Formula  Space group  Case  expt.  Functional  Remark  Result
B4PAs2Sb  R3m  -  -  GFN1-xTB (tight binding)  -  C13 58.03 GPa; C33 335.6 GPa; C44 99.97 GPa; VRH Poisson's ratio 0.195; HV (empirical estimate) 17.24 GPa; longitudinal acoustic velocity (polycrystalline average) 7.561 km/s
CsKRb2Ag4Te4  I4mm, #107  -  -  ωB97X  -  calculated direct band gap 5.469 eV
MgCd2WO6  R3, #146  7.5 GPa  -  r²SCAN  -  cell volume per atom 11.1 Å³/atom
InGa2P3  C2/m  -  -  PET-OMAD-S (machine-learned potential)  -  cell volume per atom 21.8 Å³/atom
RbCrF6  R-3  -1.2% biaxial strain in the (0001) plane  -  HSEsol  without LO-TO splitting  highest-frequency Γ mode without LO–TO splitting 699 cm^-1
Zr4InN2S  P-6m2  -  -  r2SCAN+D3(BJ)-ATM  -  formation energy -1.59 eV atom⁻¹
BeO  P42/mnm  -  volume = 6.97 Å³/atom (diffraction)  MS-B86bl  -  cell volume per atom 7.3 Å³/atom
CoPd5  P-62m, #189  +2.25% biaxial strain parallel to (10-10)  -  MEAM (force field)  -  strain-induced change in total energy 14.88 meV atom⁻¹; average of the two in-plane principal stresses (tension taken as positive) 7.473 GPa